Crystal & Space group & Case & measured & Theory & Remark & Result \\
\hline
cubic Fe2CoGa & #216 & - & - & r2SCAN, from the Fermi surface & - & mean intraband plasma frequency 6.43 eV \\
orthorhombic K2GeAs2 & #72 & (010) surface plane & - & band alignment in G0W0 (on r2SCAN's bands) & - & ionization energy (G0W0) 3.80 eV; electron affinity χ of the lowest-energy surface from G_0W_0 1.83 eV \\
monoclinic Ba2Co(PO4)2 & #14 & compare: mixture & volume 14.55 Å³/atom (diffraction) & DFT-PBEsol & - & PBEsol equilibrium volume 14.39 Å^3/atom; PBEsol formation enthalpy ΔHf at 0 K -2.497 eV atom⁻¹; maximum atomic moment m_max at the PBEsol level 2.44 μ_B \\
L10 CoPt & - & interstitial zinc atom & - & DFT-r2SCAN & with the framework broken & single-atom zinc binding energy in the host -1.38 eV \\
tetragonal Hf2ZrGeO8 & #121 & - & - & DFT-HSE06 & without LO-TO splitting & highest optical phonon frequency at Γ 779 1/cm \\
BaMo3Se3 & P63/m & neutral Se vacancy & - & DFT-r2SCAN & - & net moment change per monovacancy (ΔM_vac) 0.00 μ_B \\
monoclinic Co15B16Sb & #8 & - & - & DFT-r2SCAN & - & D_calc 7.68 g/cm3; energy relative to competing phases 191 meV atom⁻¹; atomisation energy per atom 5.47 eV atom⁻¹; N(EF) 0.30 per eV per atom \\
orthorhombic TaVW & #74 & (010) surface plane & - & DFT-r2SCAN & - & surface energy γ 3.48 J/m2 \\